When CsKRbBiF6 (R3) is calculated with r²SCAN+D3(BJ)-ATM, the εs is 7.3.

We ran r²SCAN on BaMg2O3 (Immm) (biaxial ε∥ = +0.8%, (100) plane) and found that its volume per atom is 13.3 A^3/atom.

We ran rVV10 on Sn7Ge3Si2 (P3m1) (remark: doubtful: it includes the strain energy of another functional's geometry) and found that its formation energy is 0.11 eV atom⁻¹.

We ran r²SCAN+D3(BJ) on tantalum disulfide (R-3m) (-2.4% [1-100] uniaxial strain) and found that its average transverse strain is 0.467 %.

When Hf2TiN (Immm) is calculated with MN15-L, the calculated energy band gap is 0.00 eV.

We ran r²SCAN on BeCd2ZnTe4 (R3m) and found that its conduction-band effective mass is 0.13 m_e.

We ran GGA-PBEsol on BaAl2Ge2 (I4/mmm) and found that its phonon contribution to the basal-plane electrical resistivity at 300 K is 23.80 μΩ cm, its phonon-limited resistivity along the c axis at 300 K is 24.96 μΩ cm, its electron-phonon coupling constant λ is 0.298 and its mean free path of electrons at 300 K is 12.16 nm.

We ran HISS on HfZrIn (P4/nmm) and found that its calculated energy band gap is 0.00 eV.

We ran GGA-PBEsol on Al2Te5 (I4/m) and found that its εs is 21.5.

We ran GGA-PBEsol on Li2RbPSe4 (I-42m) and found that its conduction-band effective mass is 0.54 m_e.

When Cs2Rb2AuI3 (Cmmm) is calculated with WC, the formation energy is -1.43 eV atom⁻¹.

When SrPtP2 (P2/m) is calculated with r²SCAN, the density of states within about 0.2 eV of the Fermi energy is 0.085 states/eV per atom, the Hill-averaged shear modulus GH is 40.98 GPa, the isotropic Young's modulus in the Voigt–Reuss–Hill (VRH) scheme is 104.8 GPa, the Poisson's ratio (Hill) is 0.279, the isotropic aggregate VP is 4.503 km s⁻¹ and the polycrystalline shear wave velocity is 2.494 km s⁻¹.

When HgZn3Te4 (Pmm2) is calculated with HSE, the cell length a is 4.412 Å, the b lattice parameter is 8.832 Å, the c is 6.256 Å, the mass density is 6.179 g/cm^3, the average nearest-neighbor distance is 2.683 Å and the avg. distance from Zn to its 4 NNs is 2.670 Å.

When Sc4Pt4BiSb3 (P-43m) is calculated with r²SCAN, the mass density is 9.765 g/cm^3, the average nearest-neighbor distance is 2.750 Å, the cell length a is 6.390 Å, the avg. distance from Sb to its 4 NNs is 2.750 Å and the avg. distance from Bi to its 4 NNs is 2.819 Å.

We ran LAK on Ti2CP (P63/mmc) and found that its density of states within about 0.2 eV of the Fermi energy is 0.522 states/eV per atom.

When ScNi6P4 (P-6m2) is calculated with HSE (remark: doubtful: it includes the strain energy of another functional's geometry), the formation energy is -0.75 eV atom⁻¹.

We ran WC on Cu2In (Cmcm) and found that its density of states within about 0.2 eV of the Fermi energy is 0.282 states/eV per atom.

We ran HISS on ZrTiRuN3 (P312) and found that its density of states within about 0.4 eV of the Fermi energy is 0.202 states/eV per atom.

We ran GGA-PBEsol on Sc2NbAlC (P4/mmm) (constrained to the Sc2ZrAlC lattice) and found that its c-axis resistivity scaling figure of merit (ρ0λ) is 11.85 10⁻¹⁶ Ω m².

When ordered Sc0.25Ga0.25Al0.5N (Pmm2) (biaxial ε∥ = -1%, (001) plane) is calculated with LDA, the calculated Eg (direct) is 2.546 eV.

When γ′-TaCo3 is calculated with GGA-PBEsol, the lowest optical phonon frequency at Γ (imaginary shown as negative) is 173.4 1/cm.

We ran r²SCAN on BaAuZnIn (R3m) and found that its mass density is 7.673 g/cm^3, its average nearest-neighbor distance is 2.950 Å, its cell length a is 4.600 Å, its c is 18.23 Å and its average Au-site bond length (6 nearest neighbors) is 2.775 Å.

We ran GGA-PBEsol on ordered Sn0.25Ge0.75 (R3m) (biaxial ε∥ = +0.5%, (0001) plane) and found that its volume per atom is 26.0 A^3/atom.

We ran r²SCANh on ordered Ga0.5Al0.5P0.75As0.25 (P3m1) and found that its volume per atom is 20.9 A^3/atom.

When BaPdInAl2 (I4mm) is calculated with HSE, the density of states within about 0.2 eV of the Fermi energy is 0.412 states/eV per atom.

We ran GGA-PBEsol on La2PtCuN (P4/mmm) and found that its density of states within about 0.2 eV of the Fermi energy is 0.613 states/eV per atom.

In the lab, Bi2Te3 (R-3m) shows an electronic permittivity of 50 (single crystal, along c, infrared optics). In the lab, Bi2Te3 (phase not stated) shows a refractive index of 9.2 (mean over infrared transmission region). When bismuth telluride (R-3c) is calculated with r²SCAN (remark: doubtful), the average high-frequency dielectric constant is 21.90 and the static refractive index n(0) averaged over directions is 4.680.

When BaSe2 (I4/mmm) is calculated with GGA-PBEsol (remark: without LO-TO splitting), the highest Γ-point phonon frequency is 272 1/cm.

We ran HSE on NbRhPtAg (I-4m2) and found that its density of states within about 0.2 eV of the Fermi energy is 0.348 states/eV per atom and its average vF is 6.773 10⁵ m/s.

We ran rVV10 on Pd3SeS5 (R3) (remark: without LO-TO splitting) and found that its highest Γ-point phonon frequency is 290 1/cm.

We ran MACE-MPA-0 (machine-learned potential) on ordered Sn0.5Ge0.25Si0.25 (C2/m) and found that its Debye temperature (elastic) is 226.0 K.

We ran r²SCAN on rubidium hexafluorobromate (R-3m) (biaxial ε∥ = -1.5%, (10-10) plane) and found that its lowest optical phonon frequency at Γ (imaginary shown as negative) is -42.13 1/cm.